HSE06 predicts that Zn2BaSb2 in No. 164 (remark: without spin-orbit coupling) has a calculated energy gap of 0.20 eV.
Boltzmann equation in r2SCAN gives MoBO3 in R-3c (temperature: 300, grain: 1000) (remark: without scattering by spins) an average lattice thermal conductivity at 300 K from the Boltzmann transport equation with r2SCAN of 32.97 W/m·K, a lattice thermal conductivity along the least conductive direction at 300 K (BTE, r2SCAN) of 30.60 W/m·K, a κ_L,max/κ_L,min at 300 K (r2SCAN, BTE) of 1.12 and a direction-averaged κ_L (r2SCAN, phonon BTE, 300 K, grain size 1000 nm) of 28.98 W/m·K.
r2SCAN gives W3Hf in No. 71 a magnetic moment per atom of 0.00 μ_B/atom.
r2SCAN+rVV10 predicts that MgRbCsGeTe4 in No. 5 has a formation energy of -0.85 eV per atom.
r2SCAN predicts that Be5Ni3Co in No. 156 has a shear modulus of 118 GPa and a Young modulus of 293 GPa.
When CoV2O6 (P-1) is measured, the saturation moment per atom is 0.3556 μB (single crystal, in a saturating field, magnetisation). r2SCAN+U gives γ-cobalt metavanadate in No. 2 (remark: the magnetic order is undecided) a magnetic moment per atom of 0.33 μ_B/atom.
r2SCAN gives OsZr8 in No. 148 (no spin) an atomic volume of 22.0 Å3/atom.
vdW-DF-cx gives indium bismuthide in No. 129 a magnetic moment per atom of 0.00 μ_B/atom.
r2SCAN predicts that the (001) surface of KPbSb in Pnma has a valence band maximum below the vacuum level of 2.97 eV.
HSE06 predicts that BaPb14Ti16SnO48 in P4mm has a calculated energy gap of 2.81 eV.
r2SCAN+rVV10 predicts that the Mo3HgSe6(0001) surface in No. 187 has an E_surf of 0.20 J/m².
r2SCAN+rVV10 gives HgSe3 in No. 5 a magnetic moment per atom of 0.00 μ_B/atom.
PBEsol predicts that TiSc2B4N in No. 166 has a formation energy of -1.25 eV per atom.
r2SCAN predicts that Rh2B in P63/mmc has an atomic volume of 11.5 Å3/atom.
r2SCAN+rVV10 predicts that the (101) surface of K2PrSbS4 in P21 has an E_surf of 0.35 J/m².
r2SCAN predicts that the Ni2Co2Ca(103) surface in No. 139 has an E_surf of 1.26 J/m².
r2SCAN+rVV10 gives ordered KAs0.5P0.5 in No. 19 a density of 2.66 g/cc, a ΔE vs. competing phases of 8 meV per atom and an atomisation energy per atom of 2.68 eV per atom.
r2SCAN gives the GeB2Te(100) surface in No. 122 a valence band maximum below the vacuum level of 5.13 eV.
HSE06 gives MgCu2GeTe4 in No. 121 a calculated energy gap of 0.88 eV.
r2SCAN predicts that Mg6Cu2Zn in Immm has a compression modulus of 51 GPa.
r2SCAN predicts that Pd4Ni3 in No. 12 has a density of 10.73 g/cc, a ΔE vs. competing phases of 50 meV per atom, an atomisation energy per atom of 4.30 eV per atom and a density of states at the Fermi level of 1.01 per eV per atom.
r2SCAN predicts that ReB in No. 194 has a density of 15.37 g/cc, an atomisation energy per atom of 7.09 eV per atom and a density of states at the Fermi level of 0.319 per eV per atom.
r2SCAN with the gap of HSE06, with independent particles predicts that SnCdBi2S5 in No. 156 has a film extinction coefficient at 365 nm of 2.54 and a refractive index n of the film at 365 nm of 4.33.
Measurements on SiC (F-43m) find a band gap of 2.4 eV (3C, 300 K). G0W0 with the Wannier-Mott model (from r2SCAN) predicts that 3C-silicon carbide (remark: estimated for the indirect exciton, with the direct one at 5.95 eV, and with the binding by the Wannier-Mott model) has a calculated G0W0+BSE optical gap of 2.50 eV.
r2SCAN gives NiSc4N3 in P4/nmm an atomic volume of 12.6 Å3/atom.
r2SCAN+D4 with the gap of G0W0 from r2SCAN, with independent particles gives Li2Ag4Te3 in P-3m1 (gap: G0W0, wavelength: 248, period: 100, width: 30, height: 150) a refractive index n of the film at 248 nm of 2.71 and a film extinction coefficient at 248 nm of 2.05.
r2SCAN predicts that NbMg2O2F3 in No. 62 has a compression modulus of 119 GPa.
anisotropic Eliashberg theory in r2SCAN gives ZrScN2 in No. 166 (spin-orbit: if heavy) an anisotropic Eliashberg Tc with the r2SCAN functional (incl. SOC correction, if any) of 4.1 K.
ensemble Monte Carlo (on r2SCAN's valleys corrected by HSE06, with an input set by hand) gives CuPt-ordered In0.5Ga0.5P (bands: hse06, direction: fastest, kelvin: 300, field: 20, length: 50, height: 0.35) (remark: with an input chosen by hand) an average electron velocity over the first 50 nm at 20 kV/cm of 1.93 10⁷ cm/s and a MC-simulated electron mobility μ_n along the applied field of 3600 cm²/(V s).
r2SCAN+rVV10 gives Sc2Ge2Se5 in No. 164 a compression modulus of 43 GPa.
r2SCAN's bands fitted to HSE06's (with spin-orbit coupling) predicts that Ga2Te3 in Cc (temperature: 600, bands: hse06, carriers: holes, doping: 19) has a bandgap of the input band structure (HSE06 with SOC) of 1.15 eV.
r2SCAN+rVV10 predicts that IrTa9Sb2 in No. 131 has a formation energy of -0.23 eV per atom.